Simulation summary

| Formula | Space group | Case | lab value | Functional | Result |
|---|---|---|---|---|---|
| Ge2Sb2S7 | Fdd2 | - | - | HSE06 | calculated bandgap 3.2 eV |
| Nb3V5O20 | P4 | - | - | r2SCAN, of the electrons alone, at long wavelengths | refractive index n 2.278; birefringence δ 0.367 |
| weberite strontium pyroantimonate | - | - | - | r2SCAN | ρ 5.87 g/cm³; ΔE vs. competing phases -52 meV/atom; cohesive energy 4.93 eV/atom |
| CuBe4O4F | P3m1 | - | - | r2SCAN+U | ρ 3.90 g/cm³; ΔE vs. competing phases 8 meV/atom |
| Hg2Sn17 | Fd-3m | - | - | HSE06 | calculated bandgap 1.3 eV |
| Ti2InC | P63/mmc | - | bulk modulus = 148 GPa (211 MAX phase, hexagonal, powder, 300 K, high-pressure synchrotron XRD in DAC) | r2SCAN | bulk modulus 138 GPa |
| RbHg3Cd3GeAs3S12 | R3 | - | - | r2SCAN+rVV10 | modulus of rigidity (G) 12 GPa; Young's modulus E 32 GPa |
| thallium aluminum arsenide TlAl3As4 | Pmn2_1 | - | - | r2SCAN+rVV10 | ρ 5.00 g/cm³; ΔE vs. competing phases 40 meV/atom; cohesive energy 3.65 eV/atom |
| cesium calcium indium sulfide CsCaInS3 | Cmcm | gap: HSE06, wavelength: 193, period: 100, width: 30, height: 150 | - | Meep, on r2SCAN with the gap of HSE06 | wire-grid polarizer extinction ratio at 193 nm 36.4 dB; transmission of the wire grid at 193 nm 25 % |
| intermetallic Sr3LuBi3 | P2_13 | temperature: 600, bands: hse06, carriers: holes, doping: 19 | - | phonons at Γ and the response to a field (r2SCAN+rVV10) | total (electronic + ionic) dielectric constant passed to AMSET 24.9; effective phonon energy for polar optical scattering 13 meV |
| TlCuTeS3 | P2_13 | - | - | r2SCAN+rVV10 | bulk modulus 14 GPa |
| half-Heusler TaCoSn | F-43m | temperature: 300 | thermal conductivity = 5.7 W/(m K) (300 K, less the electrons' part) | Boltzmann equation in r2SCAN | directionally averaged lattice thermal conductivity κ_L at 300 K from the r2SCAN phonon BTE 23.22 W m⁻¹ K⁻¹; lowest directional κ_L at 300 K (r2SCAN, phonon BTE) 23.22 W m⁻¹ K⁻¹; κ_ph anisotropy ratio (max/min, 300 K, r2SCAN-BTE) 1.00; average relative linewidth ⟨Γ/ω⟩ at 300 K from the r2SCAN phonon Boltzmann equation 0.50 %; relative coherence contribution to the lattice thermal conductivity at 300 K (BTE, r2SCAN) 0.00 % |